DFT results

imiterite Ag₂HgS₂ by PET-MAD-S 1.6 (machine-learned potential) -> average volume per atom 20.8 Å^3/atom [expt.: volume = 20.34 Å³/atom (diffraction)]
orthorhombic V₂HfMoO₈ in No. 35, (100) surface, 9.8 Å film by DFT-HSE06 -> magnetic moment per atom 0.17 Bohr magnetons per atom
monoclinic SnGeO₄ in No. 12, (001) surface, 22.3 Å film by DFT-PBEsol -> electron affinity χ 6.04 eV
orthorhombic SrMg₄Zn in No. 51 by BEEF-vdW -> near-Fermi-level density of states (DOS, window half-width ≈ 0.4 eV) 0.484 states/eV per atom
tetragonal RbLaMo₂O₈ in No. 126 by DFT (LDA) -> theoretical maximum bandgap in the neighbourhood of the Fermi energy 3.986 eV, theoretical highest occupied to lowest unoccupied eigenvalue gap 3.986 eV
rocksalt barium monoxide by DFT-HSE06 -> theoretical maximum bandgap in the neighbourhood of the Fermi energy 3.287 eV, theoretical highest occupied to lowest unoccupied eigenvalue gap 3.287 eV [expt.: band gap = 3.95 eV]
tetragonal WMo in No. 129, (100) surface, 4.4 Å film by DFT-PBEsol -> electron work function 4.54 eV
monoclinic AuSnSbTe₃ in No. 11, (010) surface, 8.6 Å film by HISS -> electron affinity χ 4.04 eV
monoclinic TiMo₆Co in No. 12, Co_Mo[0] center (next to 2 Co, 10 Mo and 2 Ti), 24-atom cell by DFT-HSE06 -> near-Fermi-level density of states (DOS, window half-width ≈ 0.4 eV) 0.566 states/eV per atom, spin polarisation near the Fermi level 10.68 %, cell spin magnetic moment 8.857 μ_B, highest spin moment of any atom 2.149 μ_B
W2TiMoS8 in P3m1 by HSE12s -> near-Fermi-level density of states (DOS, window half-width ≈ 0.4 eV) 0.089 states/eV per atom
tetragonal BaZn₂Ga₆ in No. 123, Al_Ga center (10-fold site), 1 in 24 by DFT (LDA) (remark: doubtful: it includes the strain energy of another functional's geometry) -> substitutional energy -0.10 eV
Y10Ga3Bi3 in P-62m, Lu substituting for Y (next to 3 Bi, 2 Ga and 10 Y), 1 in 20 by DFT-HSE06 -> substitutional energy 0.23 eV